Calculated properties

- α-quartz silicon(IV) oxide, at 1.5 GPa: PBEsol elastic constant C33 107.4 GPa, elastic constant C44 54.43 GPa, Poisson's ratio (Hill average) 0.128, longitudinal speed of sound in a polycrystal 5.857 km/s, transverse speed of sound in a polycrystal 3.826 km/s, elastic Debye temperature 540.0 K; vs measured: SiO2 (P3121) at ambient pressure: transverse speed of sound = 4.09 km/s (295 K, Voigt-Reuss-Hill average of measured elastic constants); SiO2 (quartz, P3121) at ambient pressure: C33 = 105.8 GPa, Poisson's ratio = 0.077, Debye temperature = 560 K (single crystal, low-temperature limit); SiO2 (α-quartz, P3121) at ambient pressure: C44 = 58 GPa (single crystal, approximately constant field), longitudinal speed of sound = 6.05 km/s (298 K)
- ZnAlBO4 [I-4]: PBEsol elastic constant C33 184.9 GPa, elastic constant C44 82.12 GPa, Poisson's ratio (Hill average) 0.312, longitudinal speed of sound in a polycrystal 7.839 km/s, transverse speed of sound in a polycrystal 4.096 km/s, elastic Debye temperature 630.7 K
- RhNiCu6 [P4/mmm]: PBEsol elastic constant C33 222.1 GPa, elastic constant C44 92.53 GPa, Poisson's ratio (Hill average) 0.371
- Ti₅TaAu₂ [#115]: PBEsol elastic constant C33 322.4 GPa, elastic constant C44 76.84 GPa, Poisson's ratio (Hill average) 0.271, longitudinal speed of sound in a polycrystal 5.227 km/s, transverse speed of sound in a polycrystal 2.931 km/s, elastic Debye temperature 383.7 K
- La2YLuO6 [P-6m2]: PBEsol elastic constant C33 329.5 GPa, elastic constant C44 30.14 GPa, highest zone-centre vibration of the computed cell 617.3 cm⁻¹, energy of mixing from LaYO3 and LaLuO3 in the P-6m2 structure 1.671 meV/atom, Poisson's ratio (Hill average) 0.343, longitudinal speed of sound in a polycrystal 5.468 km/s
- SrCaTe₂ [#166]: PBEsol elastic constant C33 60.38 GPa, elastic constant C44 31.24 GPa, Poisson's ratio (Hill average) 0.245, longitudinal speed of sound in a polycrystal 3.825 km/s, transverse speed of sound in a polycrystal 2.222 km/s, elastic Debye temperature 227.4 K
- Y₂LaInO [#123]: PBEsol elastic constant C33 156.4 GPa, elastic constant C44 37.08 GPa, Drude plasma energy (mean over directions) 3.892 eV, Drude plasma energy (in the basal plane) 3.848 eV, Drude plasma energy (along c) 3.979 eV, resistivity times mean free path, ρλ (mean over directions) 15.91 10⁻¹⁶ Ω m²
- ZrNbSb [#139]: PBEsol elastic constant C33 264.8 GPa, elastic constant C44 36.21 GPa, Poisson's ratio (Hill average) 0.362
- Nb₇Mo [#139]: PBEsol elastic constant C33 279.8 GPa, elastic constant C44 15.35 GPa, Poisson's ratio (Hill average) 0.435
- Ta₅Cr [#164]: PBEsol elastic constant C33 290.8 GPa, elastic constant C44 72.21 GPa, Poisson's ratio (Hill average) 0.361, longitudinal speed of sound in a polycrystal 4.314 km/s, transverse speed of sound in a polycrystal 2.012 km/s, elastic Debye temperature 264.3 K
- Au2InAl3 [P-4m2]: PBEsol elastic constant C33 132.2 GPa, elastic constant C44 40.38 GPa, Drude plasma energy (mean over directions) 7.394 eV, Drude plasma energy (in the basal plane) 7.492 eV, Drude plasma energy (along c) 7.193 eV, resistivity times mean free path, ρλ (mean over directions) 10.92 10⁻¹⁶ Ω m²
- Sc₂Ru₃Ir [#166]: r2SCAN elastic constant C33 301.9 GPa, elastic constant C44 68.66 GPa, Poisson's ratio (Hill average) 0.365, longitudinal speed of sound in a polycrystal 5.448 km/s, transverse speed of sound in a polycrystal 2.514 km/s, elastic Debye temperature 332.9 K